| Crystal | Space group | Case | Functional | V/N [Å³/atom] | observed |
|---|---|---|---|---|---|
| Ti$_2$HfVSi$_8$ | C222 | - | rev-vdW-DF2 | 14.3 | - |
| GaB$_3$SbAs$_3$ | Ima2 | Cm ordering, 42% unlike pairs | MACE-MPA-0 (machine-learned potential) | 17.1 | - |
| Sc3CdB | Pm-3m | at 6 GPa | r²SCAN+rVV10 | 19.3 | - |
| MoNbN$_2$ | R-3m | - | PBE | 10.5 | - |
| lutetium tantalate | Cmmm | - | WC | 12.7 | LuTaO4 (P2/c): volume = 11.92 Å³/atom (diffraction) |
| HfTi$_2$VO$_8$ | Pm | uniaxially strained by +0.8% along [100] | PBEsol | 10.8 | - |
| alpha-lithium aluminum oxide | - | - | PBE | 8.3 | LiAlO2 (P41212): volume = 10.52 Å³/atom (diffraction) |
| PbSiAs$_2$ | R3m | at 6 GPa | rev-vdW-DF2 | 22.9 | - |
| 3R-gallium selenide | - | - | PET-MAD-S 1.6+D3(BJ) (machine-learned potential) | 24.4 | GaSe (P63/mmc): volume = 24.24 Å³/atom (diffraction) |
| bismuth telluride | R-3m | - | PBE+D3 | 34.9 | volume = 33.95 Å³/atom (diffraction) |
| Pt2Al3 | P-3m1 | - | WC | 16.2 | - |
| RuNiAl2 | P4/mmm | +2% biaxial strain in the (001) plane | PBE | 13.3 | - |
| wurtzite copper hydride | - | biaxial ε$_∥$ = -1%, (10-10) plane | PBE | 7.9 | unstrained CuH (P63mc): volume = 8.36 Å³/atom (diffraction) |
| Ir$_3$CuAl$_{12}$ | Pmm2 | at 5 GPa | r2SCAN | 14.7 | - |
| Rb2NaBiCl6 | P4/mmm | +1% biaxial strain in the (001) plane | PBE | 34.5 | - |
| Ti$_3$Pt$_3$GeSi$_2$ | P-62m | biaxial ε$_∥$ = +1%, (0001) plane | PBEsol | 15.1 | - |
| Sn2Si3Ge5 | I-4m2 | -1.5% biaxial strain in the (100) plane | MACE-MPA-0 (machine-learned potential) | 23.9 | - |
| SrSnN$_2$ | P4/nmm | - | MACE-MPA-0 (machine-learned potential) | 16.9 | - |
| ordered InP$_{0.25}$As$_{0.75}$ | Cm | - | PBE | 28.8 | - |
| Sr$_2$BiTaO$_6$ | P4/mmm | - | PBE | 15.8 | - |
| Sb4S3Te3 | C2/m | -1.2% uniaxial strain along [001] | SevenNet-0+D3(BJ) (machine-learned potential) | 28.1 | - |
| Sr$_2$HfTiO$_6$ | I4/m | biaxial ε$_∥$ = -1.5%, (001) plane | MACE-MPA-0 (machine-learned potential) | 12.8 | - |
| ordered Mg$_{0.5}$Cd$_{0.5}$ | P3m1 | - | PBE | 22.3 | Mg0.5Cd0.5 (Pmma): volume = 21.31 Å³/atom (diffraction) |
| Ba$_2$SrTi$_3$O$_9$ | Cmmm | uniaxially strained by -0.75% along [001] | PBE | 12.7 | - |
| Cd4S3Se | P3m1 | - | LDA+U | 24.8 | - |
| TaV$_4$WC$_6$ | P-6 | biaxial ε$_∥$ = -1.6%, (0001) plane | PET-OMat-S (machine-learned potential) | 9.6 | - |
| Al$_3$SbAs$_2$ | P3m1 | - | PBEsol+D3 | 24.5 | - |
| θ-CuGa$_2$ | - | biaxial ε$_∥$ = -0.75%, (001) plane | r2SCAN | 15.1 | unstrained CuGa2 (P4/mmm): volume = 15.59 Å³/atom (diffraction) |
| hexagonal close-packed palladium | - | - | GFN1-xTB (tight binding) | 15.9 | Pd (Fm-3m): volume = 14.75 Å³/atom (diffraction) |
| Rb$_2$SnO$_2$ | P2$_1$2$_1$2$_1$ | biaxial ε$_∥$ = -1%, (001) plane | PET-OMat-S+D3(BJ) (machine-learned potential) | 23.7 | unstrained Rb2SnO2 (P212121): volume = 24.10 Å³/atom (diffraction) |
| ordered In$_{0.75}$Ga$_{0.25}$P | P-43m | uniaxially strained by -3% along [111] | PBEsol | 23.6 | - |
| Al3GaO6 | Cm | +3% biaxial strain in the (010) plane | PET-OMAD-S (machine-learned potential) | 10.2 | - |